According to r²SCAN, neutral C_i in tetragonal TiIn3 in I4/mmm (36-atom cell, Ti-rich) has an E_form of 1.14 eV.

According to PET-OMat-S (machine-learned potential), monoclinic MoSi3C4(010) in Cm (4.6 Å film) has a γ_surf of 2.03 J m-2.

According to r²SCAN, rhombohedral MnFeNi2 in R3m (remark: doubtful) has an E_f of 0.03 eV/atom.

According to HSE06, tetragonal CoNiCu3(110) in I4mm (3.5 Å film) (remark: doubtful: the cells may be in different spin or electronic states, so their differences needn't come from the stated change) has a N(E) within ~0.2 eV of E_F of 0.251 states/eV per atom, a spin polarisation in the vicinity of the Fermi level of -10.66 % and a largest on-site spin moment of 2.050 μ_B.

According to PBEsol, trigonal CsKNa2Te2 in P-3m1 (remark: without LO-TO splitting) has a highest phonon wavenumber at q = 0 (without LO–TO splitting) of 171 cm^-1.

In the lab, LiCaMgSiN3 (C2/m) shows a band gap of 4.6 eV (powder, doped, UV/vis reflectance edge). At the LDA level, monoclinic LiCaMgSiN3 in C2/m shows a theoretical electronic band gap of 2.88 eV.

At the HSE06 level, neutral V_In (site 3 of 5) in a sheet of In5GaTeSe5 (36-atom cell, from the pure elements) (remark: doubtful: it includes the strain energy of another functional's geometry) shows an E_form of 2.95 eV.

As measured, undoped ZnO (P63mc) has a band gap of 3.37 eV (powder, 10 K, photoluminescence). According to HSE06, a vanadium-for-Zn substitution in rock-salt ZnO (6.25% V) (remark: doubtful: the cell may not be fully relaxed) has a theoretical widest band gap in the vicinity of the Fermi level of 2.160 eV and a theoretical energy of the lowest unoccupied state relative to the highest occupied state of 0.597 eV.

At the r²SCAN level, the (100) surface of Cd2SnGeP4 in I-4 (11.6 Å film) shows an ionisation energy of 5.14 eV.

At the PBEsol level, Ni_Ir (next to 4 Ir and 8 Nb) in tetragonal Nb3Ir4Zn in P4/mmm (1 in 16) shows a N(E) within ~0.4 eV of E_F of 0.772 states/eV per atom.

At the SevenNet-l3i5 (machine-learned potential) level, tetragonal Np4O4IBr3 in I4mm (remark: doubtful: it includes the strain energy of another functional's geometry) shows a mixing enthalpy with respect to P4/nmm NpOI and P4/nmm NpOBr of 0.495 meV atom⁻¹.

According to r2SCAN+D4, monoclinic InGa2As2Sb(010) in Cm (4.2 Å film) has an electron affinity (EA) of 3.61 eV.

At the HSE06 level, neutral V_Ag in tetragonal BaAgGa6 in P4/mmm (32-atom cell, from the pure elements) (remark: doubtful: it includes the strain energy of another functional's geometry) shows an E_form of 0.47 eV.

At the LDA level, neutral Sc_Sb in hexagonal Sc10Ga3Sb3 in P-62m (32-atom cell, from the pure elements) (remark: doubtful: it includes the strain energy of another functional's geometry) shows an E_form of 3.71 eV.

According to HSEsol, monoclinic InAuNiSn(010) in C2/m (10.3 Å film) (remark: doubtful: it includes the strain energy of another functional's geometry) has a γ_surf of 1.14 J m-2.

At the PBEsol level, hexagonal SrAu3Zn2 in P6/mmm shows an elastic stiffness c33 of 149.4 GPa, an elastic stiffness c44 of 37.18 GPa and a ν_H of 0.364.

At the HISS+SOC level, the (100) surface of Cd2ZnTe3 in C2 (6.7 Å film) shows an ionisation energy of 5.87 eV.

According to HSE06, orthorhombic Cu2GeSeTe2(100) in Imm2 (8.5 Å film) (remark: doubtful) has a N(E) within ~0.2 eV of E_F of 0.116 states/eV per atom.

At the HSE12 level, an atomically thin sheet of monoclinic Mo2SeTe3 in P2/m (1 layer) (remark: doubtful) shows an ionisation energy of 5.26 eV.

When TiNiO3 (R-3) is measured, the ordered moment is 2.25 μB (powder, for Ni, neutron diffraction). At the r²SCAN level, rhombohedral TiNiO3 in R3c (remark: not the ground state) shows a largest on-site spin moment of 1.636 μ_B.

According to GAM, S_Br (next to 2 Be) in orthorhombic CsBeBr3 in Cmc21 (1 in 18) has a M_tot per cell of 1 μ_B and a largest on-site spin moment of 0.486 μ_B.

At the SCAN+rVV10 level, rhombohedral AlBN2(11-20) in R3m (4.3 Å film) shows an electron affinity (EA) of 3.51 eV.

According to HSE06, Pb substituting for Mn (4-fold site) in YMn7O12 in Im-3 (1 in 14) (remark: not the ground state; doubtful) has a M_tot per cell of 51 μ_B.

According to r²SCAN, rhombohedral MgSc2O(11-20) in R3m (8.0 Å film) has a theoretical electronic band gap of 0.00 eV.

At the HSE06 level, orthorhombic La3Mn2N5 in Immm (remark: not the ground state) shows a theoretical electronic band gap of 0.00 eV.

At the r2SCAN+rVV10 level, tetragonal Ni4Si(110) in I4/m (7.7 Å film) shows a N(E) within ~0.2 eV of E_F of 1.201 states/eV per atom.

According to LDA, neutral Sb_Ni (site 1 of 3) in tetragonal Ni6Sb in P4/mmm (28-atom cell) has a N(E) within ~0.4 eV of E_F of 1.383 states/eV per atom, a M_tot per cell of 0.028 μ_B and a largest on-site spin moment of 0.002 μ_B.

According to PBEsol, hexagonal CmCl3(0001) in P63/m (6.2 Å film) has an ionisation energy of 6.49 eV.

At the PBEsol level, neutral Ge_Fe in hexagonal FeCo5Ge3 in P63/mcm (36-atom cell) shows a N(E) within ~0.4 eV of E_F of 0.961 states/eV per atom, a spin polarisation in the vicinity of the Fermi level of -22.59 %, a M_tot per cell of 13.51 μ_B and a largest on-site spin moment of 2.364 μ_B.

At the HSE06 level, orthorhombic TlCuHfSe3 in Cmcm shows a theoretical widest band gap in the vicinity of the Fermi level of 1.262 eV and a theoretical energy of the lowest unoccupied state relative to the highest occupied state of 1.262 eV.

At the LDA level, an atomically thin sheet of rhombohedral VSe2 in R3m (1 layer) shows a N(E) within ~0.2 eV of E_F of 0.518 states/eV per atom, a spin polarisation in the vicinity of the Fermi level of -6.55 % and a largest on-site spin moment of 0.796 μ_B.

According to r²SCAN, Ni_Rh (14-fold site) in tetragonal Y2Rh5As2 in P4/mmm (1 in 20) has a N(E) within ~0.4 eV of E_F of 0.494 states/eV per atom.